Calculated properties

formula, symmetry, case, functional, remark, result, lab value
indium gallium phosphide (In5GaP6), P3m1, [0001] axis strained uniaxially by -1.5%, GFN1-xTB (tight binding), -, E_strain 1.789 meV/atom; uniaxial normal stress (compression negative) -1.422 GPa, -
ordered Sc0.5Ga0.5N, R-3m, at the lattice parameters of ScAlN2, DFT-LDA, -, me* 0.47 m₀, -
SnGe2Te3, I4/mmm, -, HSE06@PBE, -, calculated energy gap 0.33 eV, -
ordered Cd0.5Zn0.5S, P-4m2, "(001) biaxial strain, ε = +1.5%", DFT (PBEsol), -, strain along the (001) plane normal -2.015 %, -
chromium tantalum oxide (CrTaO4), I41md, -, PBE+U, -, net spin moment 0.50 Bohr magnetons per atom, -
ordered Si0.5Ge0.5, I-4m2, -, DFT (PBEsol), -, density 5.008 g cm⁻³; mean nearest-neighbour (NN) spacing 2.565 Å; unit-cell edge length a 4.944 Å; unit cell dimension c 2.732 Å; average Ge-site bond length (6 nearest neighbors) 2.620 Å, -
BiSbO4, I41/a, 2.5 GPa, PET-OMat-S (machine-learned potential), -, volume per atom 13.7 Å3/atom, "BiSbO4 (C2/c) at ambient pressure: volume = 12.86 Å³/atom (293 K, diffraction)"
ordered Ge2.5Si0.5C, R3m, "(0001) biaxial strain, ε = -1%", r2SCAN meta-GGA, -, DOS within ~0.2 eV of EF 0.102 states/eV per atom, -
NaAgClBr, R3m, "(0001) biaxial strain, ε = -1.5%", DFT (PBEsol), -, static dielectric constant 8.8, -
ordered Sn0.25Si0.75O2, P2/m, -, PBEsol+D3(BJ), -, calculated energy gap 3.00 eV, -
lanthanum scandium aluminum oxide (LaScAl2O6), R32, -, DFT (PBEsol), -, me* 2.09 m₀, -
ZrTi3O8, C222, +1.5% biaxial strain in the (010) plane, PET-OMat-S (machine-learned potential), -, "E_strain 4.676 meV/atom; average in-plane normal stress (+ tensile, − compressive) 3.990 GPa", -
La-Ag compound LaAg5, P6/mmm, -, MACE-MPA-0 (machine-learned potential), -, bulk modulus 66 GPa, -
In7As3Sb4, Cm, -, PET-OMAD-S (machine-learned potential), -, "Hill shear modulus 20.39 GPa; Young's modulus (Voigt–Reuss–Hill average) 53.12 GPa; Poisson's ratio (Hill) 0.303; theoretical Vickers hardness (Hv, empirical model) 3.079 GPa; longitudinal wave speed cL in a polycrystal 3.566 km s⁻¹; aggregate shear-wave velocity VS 1.897 km s⁻¹", -
Fe-Co-Pd compound Fe2Co3Pd3, P-4m2, -, LAK, -, DOS within ~0.2 eV of EF 0.488 states/eV per atom; spin polarisation in the vicinity of the Fermi level -54.94 %; max. atomic spin moment ms 3.318 μ_B, -
sodium molybdenum selenide (NaMo3Se3), P63/m, "(11-20) biaxial strain, ε = -1%", GFN1-xTB (tight binding), -, "E_strain 1.829 meV/atom; average in-plane normal stress (+ tensile, − compressive) -1.583 GPa", -
Pt-Cu-Al compound Pt2CuAl2, P3m1, -, DFT (PBE), -, volume per atom 16.1 Å3/atom, -
TaV2MoSe6, R3, +2.25% biaxial strain in the (0001) plane, DFT (PBEsol), doubtful, DOS within ~0.2 eV of EF 0.480 states/eV per atom; max. atomic spin moment ms 1.930 μ_B, -
ordered FeSn0.5Si0.5, P-6m2, 3 GPa, r2SCAN meta-GGA, -, DOS within ~0.4 eV of EF 0.579 states/eV per atom; spin polarisation in the vicinity of the Fermi level -19.40 %; max. atomic spin moment ms 1.997 μ_B, -
Fe4O3F5, Cmcm, -, r2SCAN meta-GGA, -, max. atomic spin moment ms 4.100 μ_B, -
trigonal Se, P3221, -, HSE06 hybrid DFT, -, calculated energy gap 1.07 eV, "band gap = 1.8 eV (hexagonal selenium, quoted experimental value)"
TiF2Br2, Cmmm, -, LAK, -, calculated lowest direct bandgap 0.977 eV, -
PbGe3Se4, Pm, -, r2SCAN+rVV10, -, calculated energy gap 0.93 eV, -
body-centered cubic Na, -, -, revPBE, -, DOS within ~0.2 eV of EF 0.452 states/eV per atom; ⟨vF⟩ 11.02 10⁵ m/s; direction-averaged ωp 6.040 eV; directionally averaged resistivity–mean free path product 14.56 10⁻¹⁶ Ω m², plasma energy = 5.7 eV (by fitting optical data)